First-principles data

platinum dialuminide (PtAl2) (#225) (in the PtIn2 lattice) was studied in PBEsol, where its theoretical Eg equals 0.0 eV. Within PBE, NiPdIr2Si4 (#6) ([100], [010] shear strain component = +3%) is found to have a theoretical Eg of 0.0 eV. Al2LuYO6 (#121) was studied in PBEsol0, where its theoretical Eg equals 6.1 eV. MoTaTi2Se8 (#25) ((010)-plane biaxial strain: +1.2%) was studied in r2SCAN+rVV10, where its theoretical Eg equals 0.0 eV. Within PBE0@PBE, LiYS2O8 (#38) (15 GPa) is found to have a theoretical Eg of 8.3 eV. Within HSEsol, TiPbSr2O6 (#123) is found to have a theoretical Eg of 1.6 eV. A nanosheet of Bi2Te2Se (-0.8% in-plane biaxial strain) was studied in WC (remark: doubtful: the k-points may have missed a band edge, or a crossing of bands), where its theoretical Eg equals 0.9 eV. Ba2OTe (P3m1) (at 1.5 GPa) was studied in PBE, where its theoretical Eg equals 1.2 eV. As measured, Ba2OTe (P4/nmm) at ambient pressure has a band gap of 2.93 eV (single crystal, optical absorption edge). Within PBEsol, Ga5AlP4As2 (Cm) is found to have a theoretical Eg of 1.3 eV. Lu2MgO4 (#139) (4.5 GPa) was studied in PBEsol, where its theoretical Eg equals 3.4 eV. zirconium dihydride (ZrH2) (#139) (in the TiH2 lattice) was studied in PBE, where its theoretical Eg equals 0.0 eV. Within B3LYP, ordered GaP0.8As0.2 (#160) is found to have a theoretical Eg of 2.2 eV. In the lab, GaP0.8As0.2 (alloy, F-43m) shows a band gap of 2.06 eV (polycrystal, indirect, photovoltaic and luminescence). Ga3N2P (#38) was studied in PBE+D4, where its theoretical Eg equals 0.0 eV. CdZnS2 (P-6m2) (started as Amm2) was studied in HSE06@PBE, where its theoretical Eg equals 1.6 eV. Within PBE, GeSi3C3Sn (#156) ((10-10)-plane biaxial strain: +1.5%) is found to have a theoretical Eg of 0.0 eV. Within r2SCAN+rVV10, BiSbTe3 (#8) is found to have a theoretical Eg of 0.0 eV.